MgCu2-type Fe₂Zr (-0.75% strain applied along the [110] axis) was studied in EAM (force field), where its average volume per atom equals 13.6 A^3/atom. In experiments on unstrained Fe2Zr (Fd-3m), the volume is 14.83 Å³/atom (diffraction).

Within DFT-PBEsol, IrSbSe (Pca2₁) is found to have an average volume per atom of 19.7 A^3/atom.

Li₆F₅Br (P2/m) was studied in DFT-PBE, where its average volume per atom equals 11.3 A^3/atom.

Within DFT (r2SCAN), AlY₂Si₂ (Immm) (biaxially strained by +0.75% in the (001) plane) is found to have an average volume per atom of 20.6 A^3/atom. Measurements on unstrained AlY2Si2 (Immm) find a volume of 20.17 Å³/atom (diffraction).

Within PET-MAD-S 1.6 (machine-learned potential), cubic V₃Si (biaxially strained by +0.5% in the (111) plane) is found to have an average volume per atom of 12.9 A^3/atom. Experimentally, unstrained V3Si (Pm-3n) has a volume of 13.03 Å³/atom (diffraction).

Within LAK, AlBN₂ (P3m1) is found to have an average volume per atom of 8.3 A^3/atom.

Ta (Im-3m) was studied in DFT-PBE, where its average volume per atom equals 18.2 A^3/atom. Experimentally, it has a volume of 18.01 Å³/atom (diffraction).

SnSiGe₂ (I-42d) (biaxially strained by -1.5% in the (001) plane) was studied in GFN1-xTB (tight binding), where its average volume per atom equals 24.8 A^3/atom.

KAsSiO (R3m) was studied in MACE-MPA-0 (machine-learned potential) (remark: doubtful: it relaxed to a cell whose proportions differ from the given one's by over 8%), where its average volume per atom equals 35.0 A^3/atom.

γ-MgH₂ (initial structure: Pbcn) was studied in DFT-PBEsol, where its average volume per atom equals 9.8 A^3/atom. As measured, MgH2 (P42/mnm) has a volume of 10.27 Å³/atom (diffraction).

spinel Mn₂ZnO₄ (-2.4% strain applied along the [001] axis) was studied in DFT-PBEsol (remark: not the ground state), where its average volume per atom equals 10.6 A^3/atom. Experiment gives unstrained Mn2ZnO4 (I41/amd) a volume of 10.80 Å³/atom (diffraction).

VNbSe₅ (Cm) was studied in DFT-PBEsol, where its average volume per atom equals 26.8 A^3/atom.